Computed values

Crystal	Space group	System	Functional	Remark	Result	measured
CaAt2	P-3m1	+2% biaxial strain in the (0001) plane	HSE06+D3	-	strain normal to the (0001) plane -1.784 %	-
wolframite-type TaScO4	P2/c	-	HSE06	-	theoretical smallest direct gap 5.753 eV	-
C14H14B2N2O12Pt	P-1	at 3 GPa	rVV10	-	volume 9 Å³/atom	C14H14B2N2O12Pt (P-1) at ambient pressure: volume 9.90 Å³/atom (173 K, diffraction)
Ti2Hf3Pb5O15	R3m	at 15 GPa	PBEsol	-	theoretical smallest direct gap 2.539 eV	-
zinc-blende SrO	-	-	N12	doubtful	bulk modulus 66 GPa	SrO (Fm-3m): bulk modulus 89.28 GPa (298 K, isothermal)
orthorhombic PdGe	-	at 7.5 GPa	r2SCAN	-	longest distance from Pd to its first shell of neighbours 2.931 Å; change in volume -4.683 %	-
LaGe	P63/mmc	started as NiAs type	BEEF-vdW	doubtful: it includes the strain energy of another functional's geometry	energy relative to the Cmcm structure 353.4 meV/atom	-
Ba5As3	P63/mcm	+4.5% biaxial strain in the (0001) plane	OFR2	-	density of states within about 0.4 eV of the Fermi level 0.493 states/eV per atom	-